{"formula": "TaWSSe3", "sg": "P-3m1, #164", "case": "at 8 gigapascals", "xc": "HSE06+D3(BJ)", "bulk modulus [GPa]": 113}
{"formula": "Y4FeZn3", "sg": "P4/mmm, #123", "xc": "r2SCAN", "remark": "without LO-TO splitting", "maximum zone-center phonon frequency (no LO-TO splitting) [1/cm]": 161}
{"formula": "Hf2ZrSiS8", "sg": "P-42m, #111", "xc": "PBEsol", "remark": "doubtful", "directional harmonic mean hole mass ⟨1/m_h*⟩⁻¹ [m0]": 0.864}
{"formula": "BaAuGa2", "sg": "Cmcm, #63", "case": "cell parameters taken from BaCuGa2", "xc": "r2SCAN", "mean NN distance [Å]": 2.777, "avg. NN distance at the Au site (6 neighbors) [Å]": 2.587}
{"formula": "Fe3Zn", "sg": "Fm-3m, #225", "xc": "PBEsol", "atomic volume [Å³/atom]": 11.5}
{"formula": "SrTl2MoWO8", "sg": "R3m, #160", "xc": "GAM", "theoretical minimum direct band gap [eV]": 3.785}
{"formula": "Mg3Cd2HgSe6", "sg": "P3m1, #156", "xc": "PBEsol", "bulk modulus [GPa]": 50}
{"formula": "PdNb2O6", "sg": "C2/m", "case": "on the lattice of CuNb2O6", "xc": "LDA", "remark": "doubtful: the gap is so narrow that the bands may be crossed or inverted", "theoretical bandgap [eV]": 0.12}
{"formula": "Au2In2Sb", "sg": "P3m1", "xc": "HSEsol", "theoretical bandgap [eV]": 0.00}
{"formula": "SrPd2Pb2", "sg": "P4/nmm", "xc": "MS2", "theoretical bandgap [eV]": 0.00}
{"formula": "GaB4P4Sb", "sg": "Imm2, #44", "xc": "r2SCAN", "theoretical bandgap [eV]": 0.00}
{"formula": "Sr2Zn3Ga4Si", "sg": "P-4m2, #115", "case": "(001) plane strained biaxially by -0.8%", "xc": "r2SCAN", "unit-cell edge length a [Å]": 4.285, "c lattice constant [Å]": 10.82, "volumetric mass density [g/cm^3]": 5.669, "mean NN distance [Å]": 2.699, "smallest first-neighbour distance of gallium [Å]": 2.528, "d_max from Ga to its first coordination shell [Å]": 2.582}
{"formula": "Pd2Si", "sg": "P6_3/mmc, #194", "xc": "rSCAN", "electronic density of states near the Fermi level (within about 0.2 eV) [states/eV per atom]": 0.415}
{"formula": "CeIrAl4Si2", "sg": "P4/mmm, #123", "xc": "rVV10", "atomic volume [Å³/atom]": 18.2}
{"formula": "Ba4Ga6O12S", "sg": "I-43m, #217", "xc": "DD-r2SCANH", "theoretical bandgap [eV]": 4.77}
{"formula": "Cu2GaBSe4", "sg": "Ama2, #40", "xc": "PET-MAD-S 1.6 (machine-learned potential)", "lowest optical phonon frequency at Γ (imaginary shown as negative) [1/cm]": 50.24}
{"formula": "Ba2UCrO6", "sg": "Fm-3m", "experiment": "a = 8.297 Å (cubic ordered perovskite)", "xc": "PBEsol", "volumetric mass density [g/cm^3]": 7.845, "mean NN distance [Å]": 2.184, "unit-cell edge length a [Å]": 8.240, "avg. NN distance at the Cr site (4 neighbors) [Å]": 1.982}
{"formula": "cubic ZnO2", "experiment": "ZnO2 (Pa-3): band gap = 4.5 eV (nanostructure, optical measurement)", "xc": "GLLB-SC", "theoretical bandgap [eV]": 4.17}
{"formula": "RhPt5", "sg": "P4/mmm, #123", "case": "(001) plane strained biaxially by +3%", "xc": "PET-OMat-S (machine-learned potential)", "strain-induced change in total energy [meV atom⁻¹]": 14.41, "average in-plane stress (tensile positive) [GPa]": 4.542}
{"formula": "Na2TiF6", "sg": "P-31m, #162", "experiment": "Na2TiF6 (P-3m1): volume = 13.93 Å³/atom (diffraction)", "xc": "rMS-RPBEl", "atomic volume [Å³/atom]": 14.2}
{"formula": "Hg3S2Te", "sg": "Cc, #9", "case": "P1-ordered", "xc": "AM05", "remark": "doubtful: it includes the strain energy of another functional's geometry", "ΔH_f [eV per atom]": -0.30}
{"formula": "LaAu4Pb3", "sg": "P4/mmm", "xc": "PBEsol", "lowest optical phonon frequency at Γ (imaginary shown as negative) [1/cm]": -27.14}
{"formula": "BaCoSe2O8", "sg": "R-3", "case": "spins 120° spiral", "xc": "PBEsol", "highest spin magnetic moment among all atomic sites [Bohr magnetons]": 2.467, "total energy relative to the calculation initialised with parallel magnetic moments [meV per Co atom]": 2.681}
{"formula": "PdRuF6", "sg": "P-3, #147", "xc": "r2SCAN", "remark": "doubtful: it includes the strain energy of another functional's geometry", "E − E(R-3 ordering) [meV atom⁻¹]": 81.16}